First-principles data

ordered Cd0.5Zn0.5Cl2 (P2/m, #10) | LDA (remark: doubtful) | hole effective mass mh* harmonically averaged over directions: 1.261 m₀
FeNiPdPt (R3m, #160), biaxially strained by +2% in the (10-10) plane | PBEsol | a-axis lattice constant: 2.650 Å | cell parameter along the c axis: 25.98 Å | D_calc: 12.89 g/cm³ | average nearest-neighbour interatomic distance: 2.552 Å | minimum distance from Pt to its nearest neighbors: 2.650 Å | longest Pt bond length in the first coordination shell: 2.881 Å
LaIr3 (R-3m), at 12 GPa | PBEsol | V/N: 17.2 Å3/atom
chalcopyrite AgGaS2 (I-42d), started as Cc | PBEsol (remark: doubtful) | low-frequency dielectric constant: 10.2; vs experimental value: static permittivity = 8.37 (chalcopyrite)
TaNb3O8 (C2/m) | r2SCAN | theoretical energy gap: 0.00 eV
AsIn3Sb2 (I-4m2, #119), biaxially strained by +2.25% in the (001) plane | PBE | lowest zone-center optical phonon frequency (negative if imaginary): 40.20 cm^-1
CuF5FeRb (Imma, #74) | r2SCAN | maximum spin magnetic moment on a single atom: 3.940 μ_B
Bi2S3Sb2Te3 (R3m, #160) | SevenNet-0+D3(BJ) (machine-learned potential) | lowest zone-center optical phonon frequency (negative if imaginary): 13.43 cm^-1
HfTa4N5 (I4/mmm), at 3 GPa | r2SCAN | theoretical energy gap: 0.00 eV
MoSi4TaTi2 (Pmm2, #25) | PBEsol | formation energy per atom: -0.47 eV atom⁻¹
Fe5Rh4Co (P4/m) | PBE | formation energy per atom: -0.06 eV atom⁻¹
AlCo4Fe2In (R-3m, #166), biaxially strained by +3.6% in the (0001) plane | PBE (remark: doubtful) | N(E) within ~0.2 eV of EF: 0.357 states/eV per atom | spin polarization near EF: 22.13 %
titanium(III) nitride, +2% [001] uniaxial strain, lateral dimensions fixed | rSCAN | N(E) within ~0.2 eV of EF: 0.418 states/eV per atom | average Fermi velocity: 7.148 10⁵ m/s | elastic strain energy: 6.729 meV atom⁻¹ | uniaxial stress (tension positive): 11.39 GPa
MgFeSe2 (Cm) | PET-OMat-S (machine-learned potential) | lowest zone-center optical phonon frequency (negative if imaginary): 46.66 cm^-1
HfZrGe2O8 (Cm) | PBE | hole effective mass mh* harmonically averaged over directions: 3.412 m₀
SSeW, ultrathin sheet, -1.2% in-plane biaxial strain | WC | elastic strain energy: 4.811 meV atom⁻¹ | mean in-plane stress (σxx + σyy)/2 (negative in compression): -2.116 N/m
L12 triiron aluminide (Pm-3m, #221) | SevenNet-l3i5 (machine-learned potential) | lowest zone-center optical phonon frequency (negative if imaginary): 189.1 cm^-1
ordered CoGe0.5Si0.5 (P21, #4), uniaxial strain ε = +1.2% along [001] | PET-MAD-S 1.6+D3(BJ) (machine-learned potential) | V/N: 11.1 Å3/atom
AlAs2In4N3 (R3m, #160) | PBE | theoretical energy gap: 0.00 eV
magnesium tin nitride (P3m1, #156), at 16 GPa | PBEsol (remark: doubtful: the gap is so narrow that the bands may be crossed or inverted) | theoretical energy gap: 0.03 eV; vs experimental value: MgSnN2 (alloy, Fm-3m) at ambient pressure: band gap = 2.3 eV
AlGa5N6 (P31m, #157), biaxially strained by +4.5% in the (0001) plane | LDA | V/N: 12.0 Å3/atom
Cd6S3Se2Te (Cm, #8), uniaxial strain ε = -1.5% along [001] | PBEsol (remark: doubtful: the differences between the cells may be largely numerical noise or rounding) | hole effective mass mh* harmonically averaged over directions: 0.225 m₀
rock-salt sodium fluoride, sheared by +3% between the [001] and [110] axes | PBE+D3 | elastic strain energy: 0.844 meV atom⁻¹ | stress in shear: 0.733 GPa
ordered Sc0.5Al0.5N (R-3m, #166) | PBEsol | Hill-averaged shear modulus GH: 160.3 GPa | polycrystalline Young's modulus (Hill): 391.2 GPa | elastic stiffness c11: 474.9 GPa | elastic stiffness c12: 127.6 GPa | elastic stiffness c13: 95.18 GPa